Simulation summary

1. ThOSe in P4/nmm: hybrid DFT (HSE06) computed Eg 1.6 eV; vs experimental value: band gap 1.65 eV (single crystal, single-crystal optical absorption)
2. Zn2Be4Ca3As6 in P-3m1, gap: HSE06, wavelength: 589, thickness: 500: r2SCAN+rVV10 with independent particles and HSE06's gap, at long wavelengths index of refraction n(λ → ∞) at the independent-particle level 3.04, Δn(ω→0) in the IPA 0.073
3. IrNdGe3 in I4mm: DFT (r2SCAN) E_f -0.7 eV per atom
4. Ru: the Ru(0001) surface with 1 C, 1 Ru and 3 H added, structure 9cf69e: DFT (r2SCAN) relative energy (starting structure = 0) -0.13 eV
5. Rh3Ta15Lu2 in P4/mmm, non-spin-polarized: DFT (r2SCAN) E_f -0.3 eV per atom
6. Ni2ErGe2 in I4/mmm: DFT (r2SCAN) (remark: 4f moments left out) magnetic moment per atom 0.0 μB per atom
7. Sr2MnFeO6 in Fm-3m, neutral O vacancy: DFT (r2SCAN) change in total cell magnetization due to one vacancy 1.89 Bohr magnetons
8. BeCdSiSe4 in I-4: r2SCAN+rVV10 density 4.76 g/cc, E_hull (compound itself excluded from the hull) 76 meV atom⁻¹, cohesive energy (E_coh) 3.60 eV per atom
9. PtBa in P-6m2: DFT-PBE computed Eg (direct) 0.23 eV
10. Sm3Sc3IrPd2 in P-62m: DFT (r2SCAN) average volume per atom 23 A^3/atom
11. crystal of AlSb grown at anion share 0.6 and a temperature of 700 °C, with zinc doping of 10^19 per cm³: HSE (33% exact exchange) with Kumagai-Oba correction acceptor level measured from the valence-band edge 0.0337 eV
12. TiBa3O5 in P63mc: DFT (r2SCAN) average volume per atom 20 A^3/atom
13. InP: InP with 1 P, 1 Si, 1 Zn and 1 H added, and 2 In removed, structure 4a8391: DFT (r2SCAN) relative energy (starting structure = 0) -0.65 eV
14. GaAs, doped with 10^20 cm⁻³ Be, grown at 900 °C with anion share 0.65: r2SCAN (remark: in holes, at the solubility limit) log10 of the doping limit per cubic centimeter 20.70
15. Al6TbLa2 in P6/mmm: DFT (r2SCAN) E_f -0.5 eV per atom
16. BaScCu8 in P6/mmm: DFT (r2SCAN) E_f 0.0 eV per atom